Within DFT (LDA), hexagonal boron nitride (under uniaxial strain of -0.8% in the [112̄0] direction) is found to have a calculated minimum direct band gap of 3.197 eV. Measurements on BN (hexagonal layered, P63/mmc) find a smallest direct gap of 6.36 eV (film, 300 K, photocurrent excitation spectroscopy).
Within PBE0@PBE, Ga₃Al₂As₂Sb₃ (space group Cm) is found to have a calculated minimum direct band gap of 1.618 eV.
Within PBE0@PBE, In₂Ga₃AlP₆ (space group Cm) (under uniaxial strain of +3% in the [010] direction) is found to have a calculated minimum direct band gap of 2.442 eV.
Within r²SCAN+D4, 2H-gallium(III) phosphide (uniaxially strained by +2.4% along [112̄0], zero transverse strain) is found to have a calculated minimum direct band gap of 1.489 eV. When GaP (P63mc) is measured, the band gap is 2.19 eV (nanostructure, film, 10 K, photoluminescence excitation).